crystal  space group  system  method  remark  result  measured
GeSb₂Se₂Te₂  -  neutral missing Se atom (v(Se)) (next to 3 Sb) in a sheet, periodic cell with 28 atoms  HSE06  -  calculated maximum gap around the Fermi energy 0.401 eV; calculated energy of the lowest unoccupied state relative to the highest occupied state 0.401 eV  -
zinc oxide  I4/mmm  N atom occupying an O lattice site (N(O)), 1-in-16 doping, with -0.8% equibiaxial strain parallel to (001)  vdW-DF-cx  doubtful: the moment doesn't fit the electron count, so bands are partly filled on this k-mesh  calculated maximum gap around the Fermi energy 0.916 eV; calculated energy of the lowest unoccupied state relative to the highest occupied state 0.000 eV  undoped ZnO (phase not stated): band gap = 3.37 eV (intrinsic ZnO)
zinc-blende aluminum nitride  -  neutral N interstitial (Nᵢ), periodic cell with 54 atoms  HSE06@PBE  doubtful  calculated maximum gap around the Fermi energy 2.391 eV  undoped AlN (zinc blende, F-43m): band gap = 5.34 eV (indirect)
magnesium orthosilicate  Fd-3m  Sn atom occupying a Si lattice site (Sn(Si)), 1 of 8 replaced  PBEsol0  -  calculated maximum gap around the Fermi energy 6.249 eV; calculated energy of the lowest unoccupied state relative to the highest occupied state 6.249 eV  undoped Mg2SiO4 (Pnma): optical gap = 8.4 eV (optical absorption and reflectivity)
Hf₃ZrSi₄Se₂S₂  Cm  neutral antisite Se on the S sublattice (Se(S)), periodic cell with 48 atoms  r2SCAN  -  calculated maximum gap around the Fermi energy 0.284 eV; calculated energy of the lowest unoccupied state relative to the highest occupied state 0.284 eV  -
SnGeBi₄Se₄Te₄  -  neutral missing Se atom (v(Se)) (site 1 of 4) in a sheet, periodic cell with 28 atoms  r2SCAN  -  calculated maximum gap around the Fermi energy 0.328 eV; calculated energy of the lowest unoccupied state relative to the highest occupied state 0.328 eV  -
YScInN3  P3m1  -  LDA  -  calculated maximum gap around the Fermi energy 0.866 eV; calculated energy of the lowest unoccupied state relative to the highest occupied state 0.866 eV  -
CsRbSnI₆  F-43m  neutral antisite Rb on the Cs sublattice (Rb(Cs)), periodic cell with 36 atoms  PBE  -  calculated maximum gap around the Fermi energy 2.011 eV; calculated energy of the lowest unoccupied state relative to the highest occupied state 0.000 eV  -
WMoSe₂Te₂  P-6m2  -  HSE06  doubtful: the step to a band edge, which was taken from another method's bands, may not hold here  calculated maximum gap around the Fermi energy 1.248 eV; calculated energy of the lowest unoccupied state relative to the highest occupied state 1.248 eV  -
Al6As3SbP2  Cm  neutral Sb-on-Al antisite (site 2 of 4), 36-atom cell  PBE  -  calculated maximum gap around the Fermi energy 0.352 eV; calculated energy of the lowest unoccupied state relative to the highest occupied state 0.253 eV  -
GaSe  -  Br substituting for Se in a sheet, 1 in 18  PBEsol  -  calculated maximum gap around the Fermi energy 1.525 eV; calculated energy of the lowest unoccupied state relative to the highest occupied state 0.000 eV  -
Sr₂PH  P3m1  -  HSE06@PBE  -  calculated maximum gap around the Fermi energy 2.353 eV; calculated energy of the lowest unoccupied state relative to the highest occupied state 2.353 eV  -
Sn₂S₃Se  P3m1  -  PBE0@PBE  -  calculated maximum gap around the Fermi energy 1.991 eV; calculated energy of the lowest unoccupied state relative to the highest occupied state 1.991 eV  -
cesium silver antimony chloride  I4/mmm  Br atom occupying a Cl lattice site (Br(Cl)), 1 of 18 replaced  PBE  -  calculated maximum gap around the Fermi energy 1.103 eV; calculated energy of the lowest unoccupied state relative to the highest occupied state 1.103 eV  -
Li4H8O4Br3Cl  Pm  Ni substituting for Li (site 3 of 3), 25% Ni  HSE06  -  calculated maximum gap around the Fermi energy 1.589 eV; calculated energy of the lowest unoccupied state relative to the highest occupied state 1.589 eV; net magnetic moment of the simulation cell (spin only) 1 μB; highest spin magnetic moment among all atomic sites 0.939 μB  -
In₂GaP₃  P3m1  neutral missing Ga atom (v(Ga)), +0.5% biaxial strain in the (0001) plane (cubic {111}), 24-atom supercell  PBEsol  -  calculated maximum gap around the Fermi energy 0.654 eV; calculated energy of the lowest unoccupied state relative to the highest occupied state 0.000 eV  -
HfTiO4  P-421m  -  HSE06  -  calculated maximum gap around the Fermi energy 3.937 eV; calculated energy of the lowest unoccupied state relative to the highest occupied state 3.937 eV  HfTiO4 (orthorhombic, Pbcn): optical gap = 3.42 eV (film, as deposited, indirect allowed transition, XPS Hf:Ti 0.48:0.52, optical absorption)
CaZnO2  P3m1  neutral O vacancy (site 1 of 6), 36-atom cell  HSE06@PBE  -  calculated maximum gap around the Fermi energy 1.922 eV; calculated energy of the lowest unoccupied state relative to the highest occupied state 1.620 eV  -
Zn₂SSe  P6₃mc  P atom occupying a S lattice site (P(S)), P doping level: 25%  PBEsol  -  calculated maximum gap around the Fermi energy 0.546 eV; calculated energy of the lowest unoccupied state relative to the highest occupied state 0.000 eV  -
Al₂PAs  Pmn2₁  neutral H interstitial defect (Hᵢ), periodic cell with 32 atoms  HSE03  -  calculated maximum gap around the Fermi energy 1.292 eV; calculated energy of the lowest unoccupied state relative to the highest occupied state 0.000 eV  -
pyrochlore lanthanum dititanate  Fd-3m  -  PBEsol  -  calculated maximum gap around the Fermi energy 2.895 eV; calculated energy of the lowest unoccupied state relative to the highest occupied state 2.895 eV  La2Ti2O7 (layered perovskite, P21): band gap = 4.05 eV (powder, UV-Vis diffuse reflectance)
Be₂Zn₃Se₂Te₃  Cm  neutral antisite Te on the Se sublattice (Te(Se)) (next to 4 Be), periodic cell with 30 atoms  HSE06  -  calculated maximum gap around the Fermi energy 1.875 eV; calculated energy of the lowest unoccupied state relative to the highest occupied state 1.875 eV  -
CdZnTe₂  P3m1  -  HSE06@PBE  -  calculated maximum gap around the Fermi energy 1.575 eV; calculated energy of the lowest unoccupied state relative to the highest occupied state 1.575 eV  -
MgCdS₂O₈  Amm2  N atom occupying an O lattice site (N(O)) (site 2 of 4), N doping level: 6.25%  HSE06@PBE  doubtful  calculated maximum gap around the Fermi energy 2.973 eV  -